First-principles data

BaNiO2 [Cmcm, #63]
functional: r2SCAN+U
computed band gap: 2.3 eV

Tl2C6S [P-3m1]
functional: r2SCAN+rVV10
modulus of elasticity in shear: 41 GPa
modulus of elasticity: 102 GPa

Na2Se2 [P63/mmc, #194]
functional: r2SCAN+rVV10
modulus of elasticity in shear: 14 GPa
modulus of elasticity: 36 GPa

Ag5Li2Ti3 [P4/nmm, #129]
functional: r²SCAN
formation energy per atom: -0.1 eV atom⁻¹

CaIn2Sb2 [P63/mmc]
functional: r2SCAN+rVV10
formation energy per atom: -0.6 eV atom⁻¹

B-O5Ta2
functional: r²SCAN
density: 8.75 g/cc
decomposition energy (negative if stable): -111 meV/atom
cohesion energy: 7.35 eV atom⁻¹
lab value: O5Ta2 (phase not stated): density = 8.2 g/cm³ (given as specific gravity); O5Ta2 (rhombic): cohesive energy = 7.1745 eV per atom (0 K)

BaCrO2 [P4/mmm, #123]
functional: r2SCAN+U
formation energy per atom: -2.4 eV atom⁻¹

CsFe2F7 [P4/mbm], transition: Néel
functional: r2SCAN+U fit to orders
MFA antiferromagnetic transition temperature T_N by energy-mapping analysis: 482 K
Curie-Weiss temperature from energy mapping: -502 K
width of the magnon spectrum from mapping the energies of magnetic orders onto a spin model: 50 meV
magnon velocity from energy mapping: 18.6 km s⁻¹

NbO6TlW [Ima2, #46]
functional: r²SCAN
formation energy per atom: -2.4 eV atom⁻¹

chalcopyrite ZnSiAs2 [I-42d]
functional: r2SCANh
computed band gap: 1.9 eV
lab value: band gap = 1.7 eV

BC2LiO6 [C2, #5]
functional: r2SCAN+D4
magnetic moment per atom: 0.0 μ_B/atom

K2O6TcU [P-6m2, #187]
functional: r²SCAN
formation energy per atom: -2.4 eV atom⁻¹

BaS6Th [Pm-3, #200], start: r²SCAN
functional: GW (G₀W₀@r2SCAN)
computed band gap: 2.1 eV

ClCsF2 [Ibam, #72]
functional: r²SCAN
volume per atom: 23 A^3/atom

LaLiO2 [P4/nmm, #129]
functional: r²SCAN
density: 5.62 g/cc
decomposition energy (negative if stable): 230 meV/atom
cohesion energy: 5.61 eV atom⁻¹

CrSeI [P63mc]
functional: r2SCAN+rVV10
formation energy per atom: -0.7 eV atom⁻¹

TaIr [P4/mmm]
functional: PBE
B_0: 277 GPa

O4PSc [F-43m, #216]
functional: DD-r2SCANH
E_g^dir − E_g (DD-r2SCANH): 0.00 eV

BaCaDy2Se4S [Cmc21]
functional: PBE
remark: 4f moments left out
magnetic moment per atom: 0.0 μ_B/atom

Co3Mn2NiSi2 [P-4m2, #115]
functional: r²SCAN
maximum magnetic moment on an individual atom: 3.32 μ_B
saturation magnetisation μ_0M_s: 1.44 T
absolute DOS spin polarization at E_F: 100 %
min(E_non-FM) − E_FM: 96 meV per magnetic atom

SrCaMg2Si2 [P21/m]
functional: r²SCAN
volume per atom: 24 A^3/atom

BaC2CdO6 [R-3c, #167]
functional: an optimally tuned hybrid (PBE-based)
tuned fraction of short-range exact exchange: 33.9 %
quadratic spread of the Wannier function used to tune the functional: 2.00 Å²

CCs3NiO5 [P-1, #2]
functional: r2SCAN+U
formation energy per atom: -1.6 eV atom⁻¹

MgRh6As4 [P-6m2]
functional: HSE06
computed band gap: 0.0 eV